| Crystal | Symmetry | System | Functional | Remark | Result | measured |
|---|---|---|---|---|---|---|
| half-Heusler yttrium platinum bismuth | - | uniaxial ε_[111] = +2%, ε_⊥ = 0 | GGA-PBE | - | mean nearest-neighbour distance 2.931 Å; d_min(Y–first shell) 2.931 Å; d_max from Y to its first coordination shell 2.968 Å | - |
| SnBiInSe4 | - | nanosheet | PW91 | doubtful | valence band maximum below the vacuum level 5.83 eV | - |
| MoSeTe | P63mc | -0.5% biaxial strain in the (0001) plane | B3PW91 | - | calculated E_g^dir 2.308 eV | - |
| hcp magnesium metal | - | - | GGA-PBEsol | - | bulk modulus B_0 38 GPa | bulk modulus = 35.6 GPa (hcp, 298 K, annealed) |
| GaBNAs | P3m1 | - | MACE-MPA-0 (machine-learned potential) | - | average volume per atom 13.2 Å³/atom | - |
| FeIrMn2 | #225 | - | WC | - | calculated band-gap energy 0.00 eV | - |
| lead difluoride | #92 | - | DFT-LDA | - | average volume per atom 16.3 Å³/atom | PbF2 (Fm-3m): volume = 18.02 Å³/atom (diffraction) |
| scandium orthoarsenate | #82 | - | r²SCAN | - | lowest optical-branch frequency at the BZ center (negative for an imaginary mode) 63.10 1/cm | - |
| TiPtSi | #62 | - | GGA-PBEsol | - | d_max from Pt to its first coordination shell 2.966 Å | - |
| Ca2ZrTiO6 | #87 | with the lattice vectors of Sr2ZrTiO6 | GGA-PBEsol | - | lowest optical-branch frequency at the BZ center (negative for an imaginary mode) -135.1 1/cm; average high-frequency dielectric constant 5.448; static refractive index n(0) averaged over directions 2.334; double refraction (n_e − n_o) 0.030 | - |
| perovskite potassium trifluorozincate | #221 | -2% axial strain in the [001] direction | GGA-PBEsol | doubtful | hole effective mass (harmonic mean over directions) 1.079 m0 | - |
| GaAl2N3 | Cm | -0.75% biaxial strain in the (010) plane | PET-OMAD-S (machine-learned potential) | - | average volume per atom 10.7 Å³/atom | - |
| lithium cesium chromate | #216 | (111) biaxial strain, ε = +3% | r²SCAN+rVV10 | - | lowest optical-branch frequency at the BZ center (negative for an imaginary mode) -38.64 1/cm | - |
| Ti3TaNi2Al6 | P2/m | - | GGA-PBEsol | - | density of states within about 0.4 eV of the Fermi energy 0.598 states/eV per atom | - |
| rock-salt InAs | Fm-3m | +1.6% biaxial strain in the (111) plane | SCAN | - | density of states within about 0.2 eV of the Fermi energy 0.531 states/eV per atom; average electron speed at the Fermi level 8.474 10⁵ m/s; energy difference ΔE with respect to the unstrained lattice 3.708 meV/atom; mean biaxial stress (tension positive) 1.664 GPa | - |
| 4H-cadmium(II) telluride | - | - | PET-MAD-S 1.6 (machine-learned potential) | without LO-TO splitting | maximum zone-center phonon frequency (no LO-TO splitting) 157 1/cm | CdTe (F-43m): highest zone-centre phonon = 141 cm⁻¹ (Raman scattering) |
| Mo2SSe3 | P3m1 | +1% biaxial strain in the (0001) plane | GFN1-xTB (tight binding) | doubtful: it relaxed to a cell whose proportions differ from the given one's by over 8% | average volume per atom 20.0 Å³/atom | - |
| LN | #146 | R3 configuration, 71% heteroatomic pairs | GGA-PBEsol | - | ρ_calc 4.057 g cm⁻³; mean nearest-neighbour distance 1.937 Å | LiNbO3 (trigonal, R3c): density = 4.64 g/cm³ (X-ray density) |
| MgZnO2 | P3m1 | P3m1 order with 17% unlike pairs | HSE06@PBE | - | calculated band-gap energy 3.09 eV | Mg0.5Zn0.5O (alloy): band gap = 4.5 eV (film) |
| In2GaN3 | #156 | - | GFN1-xTB (tight binding) | - | elastic stiffness c44 32.38 GPa; isotropic Poisson ratio (VRH) 0.314; empirically predicted hardness H_V 5.311 GPa; longitudinal wave velocity of the polycrystalline aggregate 4.644 km/s; polycrystalline transverse sound velocity 2.416 km/s; θ_D from elastic constants 321.6 K | - |
| PbSi7C8 | P3m1 | - | MACE-MPA-0 (machine-learned potential) | - | bulk modulus B_0 213 GPa | - |
| Ba3ZrTi2O9 | #35 | - | r²SCAN | - | a 5.719 Å; cell parameter along the b axis 17.16 Å; unit cell dimension c 4.172 Å; ρ_calc 6.026 g cm⁻³; mean nearest-neighbour distance 2.117 Å | - |
| Mg4SnGeSi2N8 | P1 | - | PET-OMAD-S (machine-learned potential) | - | formation energy -0.92 eV per atom | - |
| YBaCuRuO5 | #99 | - | SCAN | - | density of states within about 0.2 eV of the Fermi energy 0.436 states/eV per atom; largest atomic spin magnetic moment 0.000 Bohr magnetons | - |